Lattice constant a: calculated and measured

hexagonal La2O3
- calculated, hybrid DFT (HSE06): 3.919 Å
- calculated, PBE0: 3.921 Å
- calculated, optB86b-vdW: 3.926 Å
- calculated, DFT (LDA): 3.883 Å
- calculated, DFT (r2SCAN): 3.935 Å
- calculated, r²SCAN0: 3.921 Å
- calculated, PBE+D3: 3.922 Å
- calculated, DFT-PBEsol: 3.905 Å
- measured: 3.945 Å (hexagonal)
- measured: 3.938 Å
- measured: 3.94 Å (hexagonal)

α-ThSi2-type LaGe2 (I41/amd)
- calculated, DFT-PBE: 4.303 Å
- calculated, DFT (r2SCAN): 4.303 Å
- measured: 4.321 Å (α-ThSi2 type)

B2 RhAl (Pm-3m)
- calculated, HSEsol: 2.951 Å
- calculated, hybrid DFT (HSE06): 2.968 Å
- calculated, DFT (LDA): 2.95 Å
- calculated, DFT (r2SCAN): 2.978 Å
- calculated, DFT-PBEsol: 2.972 Å
- calculated, PBE0: 2.969 Å
- calculated, r²SCAN+rVV10: 2.971 Å
- calculated, DFT-PBE: 3.001 Å
- measured: 2.98 Å (CsCl type)

α-Mg3Bi2 (P-3m1)
- calculated, SCAN: 4.659 Å
- calculated, PBE0: 4.666 Å
- calculated, DFT-PBEsol: 4.658 Å
- calculated, hybrid DFT (HSE06): 4.669 Å
- calculated, DFT (LDA): 4.604 Å
- calculated, HSE06+D3: 4.565 Å
- calculated, OFR2: 4.623 Å
- calculated, vdW-DF-cx: 4.672 Å
- measured: 4.675 Å (La2O3 type, low-temperature alpha form)
- measured: 4.653 Å (trigonal A-type rare earth oxide structure, powder XRD)

In5Cl9 (R-3c)
- calculated, DFT-PBEsol: 12.24 Å
- measured: 12.343 Å (diffraction)

cubic CsPbCl3
- calculated, PBE0: 5.705 Å
- calculated, r²SCAN-L: 5.665 Å
- calculated, hybrid DFT (HSE06): 5.696 Å
- calculated, DFT (r2SCAN): 5.674 Å
- calculated, r²SCAN0: 5.67 Å
- calculated, DFT-PBE: 5.731 Å
- calculated, vdW-DF2: 5.796 Å
- calculated, DFT-PBEsol: 5.613 Å
- measured: 5.605 Å (perovskite, high-temperature form, above 47 C)
- measured: 5.599 Å (cubic perovskite, above 47 C)

Tl4PbTe3 (I4/mcm)
- calculated, DFT (r2SCAN): 8.959 Å
- calculated, PBE0: 8.94 Å
- calculated, revPBE+D3: 8.807 Å
- calculated, revTPSS: 8.851 Å
- calculated, vdW-DF2: 9.356 Å
- calculated, BLYP: 9.284 Å
- calculated, DFT-PBEsol: 8.752 Å
- calculated, DFT-PBE: 8.992 Å
- measured: 8.841 Å (tetragonal, X-ray diffraction)

elpasolite Cs2NaBiF6 (Fm-3m)
- calculated, DFT-PBE: 9.339 Å
- calculated, DFT-PBEsol: 9.145 Å
- calculated, DFT (r2SCAN): 9.144 Å
- measured: 9.19 Å (diffraction)

beryl (Be3Al2Si6O18)
- calculated, PBE0: 9.213 Å
- calculated, r²SCANh: 9.194 Å
- calculated, DFT (r2SCAN): 9.215 Å
- calculated, DFT (LDA): 9.157 Å
- calculated, DFT-PBE: 9.305 Å
- calculated, DFT-PBEsol: 9.239 Å
- calculated, hybrid DFT (HSE06): 9.214 Å
- calculated, r²SCAN+D3: 9.2 Å
- measured: 9.215 Å (beryl, 298 K, X-ray diffraction)
- measured: 9.23 Å (beryl)
- measured: 9.21 Å (beryl)
- measured: 9.206 Å (beryl, X-ray diffraction)

LuRh3B (Pm-3m)
- calculated, DFT-PBE: 4.174 Å
- calculated, DFT-PBEsol: 4.121 Å
- measured: 4.126 Å (powder)
- measured: 4.137 Å (diffraction)
- measured: 4.12 Å (diffraction)

CsAuI2Cl (I4/mmm)
- calculated, DFT-PBEsol: 8.112 Å
- measured: 7.918 Å (tetragonal distorted perovskite, powder X-ray diffraction)

Fe3N (P6322)
- calculated, DFT-PBEsol: 4.578 Å
- calculated, DFT-PBE: 4.656 Å
- calculated, DFT (r2SCAN): 4.676 Å
- measured: 4.693 Å (ε)
- measured: 2.7 Å (hexagonal, hcp iron subcell)
- measured: 4.716 Å (diffraction)
- measured: 4.7 Å (ε)

Cs2CuF6 (Fm-3m)
- calculated, DFT-PBEsol: 8.85 Å
- calculated, DFT-PBE: 9.12 Å
- measured: 8.873 Å (diffraction)
- measured: 8.876 Å (K2PtCl6 type)

YbPd (Pm-3m)
- calculated, DFT (r2SCAN): 3.464 Å
- measured: 3.447 Å (diffraction)
- measured: 3.446 Å (polycrystal, 295 K)
- measured: 3.44 Å (diffraction)

CeCo2Ge2 (I4/mmm)
- calculated, DFT-PBEsol: 3.999 Å
- measured: 4.09 Å (ThCr2Si2-type tetragonal, 300 K, powder x-ray diffraction)
- measured: 4.071 Å (CeAl2Ga2 type)

ThIrGa (P-62m)
- calculated, DFT (r2SCAN): 7.227 Å
- measured: 7.218 Å (Fe2P type, along a)